{"formula": "Mn1 N2 O6", "sg": "Pa-3", "experiment": "a = 7.527 Å (diffraction); Mn1 N2 O6 (orthorhombic): density = 2.2 g/cm³ (298 K)", "xc": "PBEsol", "lattice constant a [Å]": 7.638, "mass density [g/cm³]": 2.667, "average nearest-neighbor distance [Å]": 1.358}
{"formula": "Ni3 Pt1 Si2", "sg": "P-3m1", "xc": "PBE", "mean atomic volume [Å^3/atom]": 11.9}